Simulation summary

We ran r2SCAN on Ag2AlGaSe4 (I-4) and found that its V/N is 24.7 Å3/atom.
We ran r2SCAN on Ag3Sc (P4/nmm, #129) and found that its V/N is 18.9 Å3/atom.
When Tl2O (R-3m) is measured, the volume is 22.51 Å³/atom (diffraction). We ran rev-vdW-DF2 on Tl2O (R-3m) and found that its V/N is 23.3 Å3/atom.
When La2Ir3GaSi4 (P-4m2) (at 3 GPa) is calculated with PBEsol, the V/N is 17.3 Å3/atom.